The (010) face of monoclinic SnGe2Te3 (Cm) (thickness t = 6.5 Å) was studied in GGA-PBE, where its ionization energy equals 4.81 eV.
Within r2SCAN meta-GGA, a vanadium substitutional on Ti in tetragonal Ti2HfCN2 (I4/mmm) (site fraction 1/10) is found to have a density of states within about 0.4 eV of the Fermi level of 0.340 states/eV per atom, a spin polarisation near the Fermi level of 0.49 %, a net spin moment of the cell of 1.395 μB and a largest spin moment on one atom of 1.695 μB.
The Cl(O) defect (next to 1 Al and 1 Ta) in tetragonal lead aluminum tantalum oxide Pb2AlTaO6 (P4/mmm) (site fraction 1/18) was studied in r2SCAN+rVV10 (remark: doubtful: it includes the strain energy of another functional's geometry), where its substitution energy equals 4.69 eV.
trigonal SnSiGe2 (P3m1) was studied in PET-OMAD-S (machine-learned potential), where its volume equals 24.7 Å³ per atom.
As substituting for Se in a sheet of FeSe (5.56% As) was studied in r2SCAN meta-GGA (remark: doubtful), where its density of states within about 0.4 eV of the Fermi level equals 0.738 states/eV per atom.
monoclinic PtPdGeSi (P2_1/m) was studied in GGA-PBE, where its shortest distance between two atoms equals 2.434 Å.
Within GGA-PBEsol, the (11-20) surface of Si2CGe (P3m1) (5.1 Å film) is found to have a density of states within about 0.2 eV of the Fermi level of 0.440 states/eV per atom.
Within r2SCAN meta-GGA, the C(N) defect (site 3 of 4) in trigonal gallium aluminum nitride Ga3AlN4 (P3m1) (site fraction 1/16) (remark: doubtful: the moment doesn't fit the electron count, so bands are partly filled on this k-mesh) is found to have a net spin moment of the cell of 0.832 μB and a largest spin moment on one atom of 0.255 μB.
Within GGA-PBEsol, hexagonal tin germanide SnGe (P6_3mc) is found to have a volume of 28.4 Å³ per atom.
Within B3LYP, the (100) face of tetragonal Cs2TiBrICl4 (I4mm) (thickness t = 3.7 Å) is found to have an ionization energy of 6.98 eV.
Within PET-MAD-S 1.6 (machine-learned potential), MgCd2SeTe2 (P3m1) is found to have an elastic constant C44 of 12.95 GPa, a Poisson's ratio (Hill average) of 0.339, a longitudinal speed of sound in a polycrystal of 3.462 km/s, a transverse speed of sound in a polycrystal of 1.710 km/s and an elastic Debye temperature of 179.6 K.
A 2D form of cadmium magnesium zinc chloride Cd2MgZnCl8 was studied in GGA-PBE, where its electron affinity equals 3.87 eV.
A 2D form of rhombohedral tin zinc selenide SnZnSe2 (R3m) (number of layers: 3) was studied in SevenNet-l3i5+D3(BJ) (machine-learned potential), where its cleavage energy equals 0.38 J/m².
The neutral Va(N) defect in tetragonal GeSi2N4 (I-42d) (28 atoms/cell) was studied in GGA-PBE, where its mean outward shift of the defect site's first shell of neighbours equals -0.062 Å and its largest shift of a host atom equals 0.108 Å.
Measurements on SiO2 (amorphous) find an electron affinity of 0.9 eV (300 K, approximate). Within r2SCAN meta-GGA, the (001) surface of α-cristobalite SiO2 (P43212) (12.0 Å film) is found to have an electron affinity of 3.80 eV.
Within GGA-PBEsol, the (11-20) face of rhombohedral Ru-Co compound RuCo (R-3m) (thickness t = 3.9 Å) (remark: not the ground state) is found to have a density of states within about 0.2 eV of the Fermi level of 1.897 states/eV per atom, a spin polarisation near the Fermi level of -20.89 % and a largest spin moment on one atom of 1.489 μB.
Experiment gives BiSbSe2Te (R3m) a = 4.16, c = 29.41 Å (powder XRD of crushed crystals). rhombohedral BiSbSe2Te (R3m) was studied in r2SCAN+D3(BJ), where its lattice constant a equals 4.171 Å, its lattice constant c equals 29.70 Å, its density equals 6.859 g/cm³, its mean distance to the nearest neighbour equals 2.938 Å and its mean spacing of the layers equals 9.901 Å.
Experimentally, CrBr3 (R-3) has an optical gap of 1.68 eV (4.2 K, optical absorption). rhombohedral CrBr3 was studied in DFT-LDA, where its calculated band gap equals 1.19 eV.
Within GGA-PBE, the (100) surface of TiWO5 (Pmn21) (9.5 Å film) is found to have a mean distance to the nearest neighbour of 1.786 Å, a distance between the film's outermost nuclei of 8.530 Å and a shortest distance between two atoms of 1.683 Å.
The (111) surface of CuNi3 (Pm-3m) (4.0 Å film) was studied in MEAM (force field), where its surface energy equals 1.44 J/m².
rhombohedral indium gallium selenide InGaSe2 (R3m) (ε_biaxial = -1.6%, strain plane (0001) in the ordered-cell basis) was studied in PBE0@PBE, where its calculated widest gap near the Fermi level equals 2.023 eV and its calculated gap between filled and empty levels equals 2.023 eV.
A 2D form of Td-WSe2 (Pmn2_1) (1 layer thick) was studied in PET-OMat-S+D3(BJ) (machine-learned potential), where its cleavage energy equals 0.54 J/m².
Within AM05, the (10-11) face of rhombohedral barium nitride Ba2N (R-3m) (thickness t = 13.4 Å) is found to have a surface energy of 0.47 J/m².
orthorhombic Cu4MnCdSn2S8 (Amm2) was studied in r2SCAN+rVV10, where its volume equals 20.5 Å³ per atom.
The (100) face of tetragonal barium nickel sulfide BaNiS2 (P4/nmm) (thickness t = 6.6 Å) was studied in r2SCAN meta-GGA (remark: doubtful: it includes the strain energy of another functional's geometry), where its surface energy equals 0.73 J/m².
Experimentally, SrTiO3 (Pm-3m) has a volume of 11.85 Å³/atom (diffraction). Within GGA-PBE, tausonite (SrTiO3) is found to have a volume of 12.3 Å³ per atom.
A 2D form of gallium telluride GaTe was studied in GGA-PBE, where its electron affinity equals 3.62 eV.
Within GGA-PBE, the neutral Va(Sb) defect in trigonal In3P2Sb (P3m1) (24 atoms/cell) (remark: doubtful) is found to have a net spin moment of the cell of 0.393 μB and a largest spin moment on one atom of 0.074 μB.
The B(C) defect (site 1 of 2) in rhombohedral Si5C2Ge2Sn (R3m) (25% B doping) was studied in r2SCAN meta-GGA, where its lattice constant a equals 3.625 Å, its lattice constant c equals 46.66 Å, its mean distance from the doped site to its 4 nearest neighbours equals 2.103 Å and its change in volume per atom equals 0.909 %.
Li4BrCl3 (Pm-3m) was studied in GGA-PBEsol, where its mean electronic relative permittivity equals 3.186, its long-wavelength refractive index (mean over directions) equals 1.785 and its birefringence (extraordinary less ordinary index) equals 0.000.
Within r2SCAN meta-GGA, the neutral Va(H) defect in tetragonal Rb3KH2F2 (I4/mmm) (32 atoms/cell) is found to have a net spin moment of the cell of 1 μB and a largest spin moment on one atom of 0.019 μB.
Within GGA-PBEsol, Bi substituting for Te (site 4 of 4) in Cd3HgTe4 (R3m) (1 in 16) (remark: doubtful: the moment doesn't fit the electron count, so bands are partly filled on this k-mesh) is found to have a net spin moment of the cell of 0.557 μB and a largest spin moment on one atom of 0.106 μB.